First-principles data

r²SCAN gives rhombohedral ordered Mg1.5Zn0.5GeO4 (space group R-3m) a lattice constant a of 5.865 Å, a lattice constant c of 14.24 Å, a density of 4.834 g/cm³ and a mean distance to the nearest neighbour of 1.864 Å.
GGA-PBEsol gives triclinic InLiAg2Br2Cl4 (space group P1) a calculated smallest direct gap of 1.453 eV.
GGA-PBEsol predicts that monoclinic AlGaZnS2O2 (space group C2) (biaxially strained by +1% in the (001) plane) has a volume of 16 Å³/atom.
GGA-PBEsol predicts that cubic PdMoTa2 (space group Fm-3m) has an elastic constant C44 of 99.37 GPa, a Drude plasma energy (mean over directions) of 5.787 eV, a resistivity times mean free path, ρλ (mean over directions) of 6.605 10⁻¹⁶ Ω m², a Poisson's ratio (Hill average) of 0.369, a longitudinal speed of sound in a polycrystal of 4.749 km/s and a transverse speed of sound in a polycrystal of 2.162 km/s.
PET-OMat-S (machine-learned potential) gives monoclinic BiIn2LaTe3S (space group Pm) a bulk modulus of 19 GPa.
DFT-LDA predicts that CaAgZnSi2 (space group I-4m2) has a lowest optical phonon at the zone centre (negative if imaginary) of 79.76 cm⁻¹.
HSEsol gives monoclinic ordered Sc2Hf0.5Ti0.5Ir3 (space group C2/m) a calculated band gap of 0.0 eV.
GGA-PBEsol predicts that tetragonal ordered Hg0.5Cd0.5Se0.75Te0.25 (space group P-4m2) has an elastic constant C44 of 20.74 GPa, a Poisson's ratio (Hill average) of 0.367, a longitudinal speed of sound in a polycrystal of 3.142 km/s, a transverse speed of sound in a polycrystal of 1.441 km/s and an elastic Debye temperature of 155.8 K.
LAK gives cubic Fe (elemental iron) (space group Fm-3m) (remark: doubtful) a volume of 10 Å³/atom. As measured, Fe (Fm-3m) has a volume of 11.58 Å³/atom (diffraction).
GGA-PBEsol gives triclinic ordered LiIn0.5Al0.5Se0.5S1.5 (space group P1) (biaxially strained by +1.6% in the (001) plane) a volume of 22 Å³/atom.
r2SCAN-L gives Ga7Al (space group Fm-3m) an energy of formation of 0.1 eV/atom.
MACE-MPA-0 (machine-learned potential) predicts that VMoTaO6 (space group P42nm) (remark: not the ground state; without LO-TO splitting) has a top optical phonon of 794 cm-1.
mBEEF gives L12 PdCu3 (space group Pm-3m) a volume of 12 Å³/atom. In experiments on it, the volume is 12.56 Å³/atom (diffraction).
HSE predicts that orthorhombic BeHg3SeTe3 (space group Pmm2) has a calculated band gap of 0.6 eV.
DFT-LDA gives orthorhombic Ga2NSb (space group Pmc21) (at 8 GPa) a density of states within about 0.2 eV of the Fermi level of 0.210 states/eV per atom.
GGA-PBEsol gives cubic Pt2Si (diplatinum silicide) (space group Fm-3m) a density of states within about 0.2 eV of the Fermi level of 0.565 states/eV per atom, a mean Fermi velocity of 5.036 10⁵ m/s, a Drude plasma energy (mean over directions) of 6.437 eV and a resistivity times mean free path, ρλ (mean over directions) of 9.239 10⁻¹⁶ Ω m².
TASK gives tetragonal TiCu4Te4 (space group I-42m) a hole mass (harmonic mean over directions) of 0.861 m_e.
AFQMC gives trigonal GeAlSbSe (space group P3m1) a cohesive energy of 3.662 eV/atom.
GGA-PBEsol gives trigonal ordered Ga0.25Al0.75N (space group P3m1) (remark: without LO-TO splitting) a top optical phonon of 806 cm-1.
r2SCANh gives monoclinic NiC2N2S2 (space group C2/m) a largest spin moment on one atom of 1.574 μB. Measurements on NiC2N2S2 (C2/m) find an ordered moment of 1.75 μB (for Ni, at 1.5 K, by neutron diffraction, on a powder).
HISS gives Zr2PtPd (space group Cmmm) a density of states within about 0.2 eV of the Fermi level of 0.769 states/eV per atom and a mean Fermi velocity of 5.060 10⁵ m/s.
PET-MAD-S 1.6 (machine-learned potential) predicts that VSi (space group P213) has a volume of 13 Å³/atom.
HSE gives orthorhombic Pt2LuLa (space group Amm2) a transverse speed of sound in a polycrystal of 1.583 km/s and an elastic Debye temperature of 186.0 K.
sX-LDA gives orthorhombic SnHfO4 (space group Cmmm) (at 2.5 GPa) a calculated smallest direct gap of 4.401 eV.